First-principles data

compound, symmetry, case, theory, volume [Å³ per atom], measured
Ni3ZnAg2Cu9 intermetallic, Cm, -, GGA-PBEsol, 12.0, -
IOSb, P4/nmm, -, PET-OMat-S+D3(BJ) (machine-learned potential), 22.4, -
orthorhombic tridymite (O2Si), C222_1, uniaxial strain ε = +1% along [100], PET-OMat-S (machine-learned potential), 15.8, unstrained O2Si (C2221): volume = 15.08 Å³/atom (diffraction)
Fe3Pd5 intermetallic, P4/mmm, uniaxial strain ε = -1.6% along [100], MEAM (force field), 13.9, -